compound  symmetry  system  functional  remark  result  expt.
orthorhombic gadolinium magnesium aluminum oxide GdMgAlO4  Pmc21  -  DFT-r2SCAN  the magnetic order is undecided  net spin moment 0.0 μB/atom  -
rhombohedral RaBa14Bi6In6UO42  R-3  -  r²SCANh  -  density ρ 7.62 g/cm^3; energy relative to the most stable decomposition products 29 meV atom⁻¹  -
B2 RuSi  -  (110) facet, slab: large  BEEF-vdW, on RPBE's structures  -  adsorption energy ΔE_H calculated with the BEEF-vdW functional -0.02 eV  -
rhombohedral TlSbO3  R3m  -  an optimally tuned hybrid with spin-orbit coupling  -  theoretical bandgap energy 2.5 eV  -
rhombohedral cesium platinum selenide CsPt2Se3  R-3m  -  r²SCAN+rVV10  -  incompressibility 33 GPa  -
trigonal K2Na2BaSrO4  P-3m1  element: O  r²SCAN, initial state alone  -  mean O 1s core-electron binding energy (CEBE) neglecting final-state effects 526.25 eV; initial-state ΔEB of O 1s (max − min over sites) 1.48 eV  -
triclinic zinc gallium titanium nitride ZnGa5TiN7  P1  -  DFT-r2SCAN  -  shear modulus G 93 GPa; Young's modulus (Y) 240 GPa  -
orthorhombic potassium hafnium sulfide KHf2S4  Pnma  (101) facet  DFT-r2SCAN  -  surface energy σ 0.5 J m-2  -
monoclinic lithium lead chloride Li2Pb3Cl8  C2/m  (100) facet  DFT-r2SCAN  -  surface energy σ 0.1 J m-2  -
triclinic chromium protactinium oxide CrPa2O8  P-1  (120) facet, treated as non-magnetic  DFT-r2SCAN  -  surface energy σ 0.5 J m-2  -
trigonal lutetium silver copper sulfide Lu3AgCu2S6  P31m  -  DFT-PBEsol  -  formation energy from the elements -1.4 eV atom⁻¹  -
monoclinic silver bismuth oxide AgBi2O6  C2/m  neutral vacancy on the O sublattice, at the O-rich extreme  DFT-r2SCAN  -  formation enthalpy 0.5 eV  -
orthorhombic sodium bismuth copper oxide Na2BiCu4O8  Ibam  -  r²SCANh  -  max. atomic moment 0.42 μB; μ_0M_s 0.06 T  -
hexagonal sodium gallium molybdenum nitride NaGa2Mo6N9  P-6  -  DFT-r2SCAN  -  density ρ 6.75 g/cm^3; cohesive energy (E_coh) 5.14 eV atom⁻¹; D(EF) 0.104 per eV per atom  -
CaPbS2  I41/amd  (100) surface  r²SCAN+rVV10  -  IP 4.6 eV  -
MnSnO4  Pbcn  -  r²SCAN+rVV10  -  formation energy from the elements -1.9 eV atom⁻¹  -
monoclinic barium aluminum hafnium oxide BaAl2HfO6  C2/c  -  DFT-HSE06  -  theoretical direct gap Eg^dir 6.59 eV  -
triclinic W3SeF16  P1  -  DFT-r2SCAN  -  formation energy from the elements -2.7 eV atom⁻¹  -
monoclinic As2Se3  C2/m  (201) facet  r²SCAN+rVV10  -  surface energy σ 0.2 J m-2  -
Pd3Pb  Pm-3m  -  DFT-PBEsol  -  volume per atom 16 Å³ per atom  volume = 16.16 Å³/atom (diffraction)
tetragonal cadmium aluminum fluoride CdAl2F8  P42/n  -  r²SCAN+rVV10  -  formation energy from the elements -3.4 eV atom⁻¹  -
FeOsIrGe  F-43m  -  DFT-r2SCAN  -  shear modulus G 90 GPa; Young's modulus (Y) 241 GPa  -
triclinic SrMn3InAl7Te16  P1  -  DFT-r2SCAN  -  formation energy from the elements -0.6 eV atom⁻¹  -
triclinic MgAl2Si10O24  P1  -  DFT-r2SCAN  -  density ρ 1.54 g/cm^3; energy relative to the most stable decomposition products 87 meV atom⁻¹; cohesive energy (E_coh) 6.33 eV atom⁻¹  -